Calculated properties

formula; symmetry; case; theory; computed bandgap energy [eV]; experiment
LaY3Pd4O10; Pm, no. 6; -2.4% equibiaxial strain in (001); PBE0; 3.84; -
MgLa2TiO6; C2/m, no. 12; -; r2SCAN0; 6.13; -
RuRhGa2; P4/mmm; -; LDA; 0.00; -
TaTiN2; P321, no. 150; -; r2SCAN; 0.00; -
Hf3Pt2Au; P4/mmm, no. 123; -; HSE06; 0.00; -
Ba2SrW2O9; R-3m, no. 166; [1-100], [0001] shear strain component = +1.12%; BLYP; 2.45; -
Hg2Zn2Se3Te; Cm; -2.4% biaxial strain in the (001) plane; HSE06; 0.70; -
monoclinic Ga2S3; -; -; HSE06; 2.99; band gap = 2.8 eV
WSeCl4; P-1, no. 2; -; r2SCAN+D3(BJ); 1.63; -
Ni6Zn2N; Fm-3m, no. 225; -; HSE06; 0.00; -
SnPbSeTe; P63mc; -; HSE06; 0.87; -
TiSnS4; P3m1, no. 156; -1% equibiaxial strain in (0001); HSE06+D3(BJ); 1.13; -
Hg3Zn2Te5; I-4m2; +2.4% uniaxial strain along [001]; BLYP; 0.00; -
K2PbHgCl6; R3; -; DD-r2SCANH; 3.99; -
Al2SSe2; Cc; +1% biaxial strain in the (010) plane; DD-r2SCANH; 4.38; -
Mg4VPAs6; Cm, no. 8; -; revM11; 5.32; -
Mg4Au4AlGa3; P-43m, no. 215; -; PBEsol; 0.00; -
Ag5Ge; Amm2, no. 38; -; HSE06; 0.00; -
BeGaAlSe4; I-4; -1.6% biaxial strain in the (001) plane; B3LYP+SOC; 2.90; -
ScAsSe3; P2_1/m, no. 11; -; r2SCAN50; 2.93; -
Mg3PtGa3Ge2; P-62m; -; HSE06; 0.00; -
Fe2AlB2 MAB phase; -; -; WC; 0.00; band gap = 0 eV (metallic, no gap)
Ti4Ta4SiGe3; Amm2; on the lattice of Zr4Ta4SiGe3; HSE03; 0.00; -
Mo3SSe3Te2; P3m1, no. 156; in the Zr3SSe3Te2 lattice; HSE06; 0.00; -
InS; R-3m, no. 166; -; r2SCAN+rVV10; 1.17; InS (Pnnm): band gap = 1.9 eV (single crystal, 300 K, optical measurements)
AgAlIn2; Amm2; -; HSEsol; 0.00; -
Ga5P4Sb; I-4, no. 82; -; PBEsol0; 2.57; -
MgCdHg2S4; Pm; -; PBEsol+D3(BJ); 0.93; -
InAl4PAs4; R3m, no. 160; +2% equibiaxial strain in (0001); GW (G₀W₀@r2SCAN); 1.49; -
Cu2Sc2STe3; C2, no. 5; -; LDA; 0.00; -
scheelite-type SrMoO4; -; under biaxial strain of +1.5% in the (001) plane, other dimensions fixed; LDA; 3.69; -
HfZrRh2Sb2; R3m, no. 160; -; GW (G₀W₀@r2SCAN); 1.72; -